DFT results

We ran GFN1-xTB (tight binding) on 2H-Se2W (P6_3/mmc) (+3% uniaxial strain along [11-20]) and found that its volume is 19.3 Å³ per atom. When unstrained Se2W (P63/mmc) is measured, the volume is 20.15 Å³/atom (diffraction).
When hexagonal CGe2Si (P-6m2) (at 1.5 GPa) is calculated with DFT (LDA), the calculated band gap is 0.00 eV.
We ran DFT-PBEsol on tetragonal Br2Cu3O4Sr2 (I4/mmm) (+0.5% uniaxial strain along [001]) and found that its volume is 18.1 Å³ per atom. Experimentally, unstrained Br2Cu3O4Sr2 (I4/mmm) has a volume of 18.22 Å³/atom (diffraction).
When L11 CoPt (R-3m) (at 12 GPa) is calculated with PET-OMat-S (machine-learned potential), the volume is 12.6 Å³ per atom. When CoPt (P4/mmm) at ambient pressure is measured, the volume is 13.34 Å³/atom (diffraction).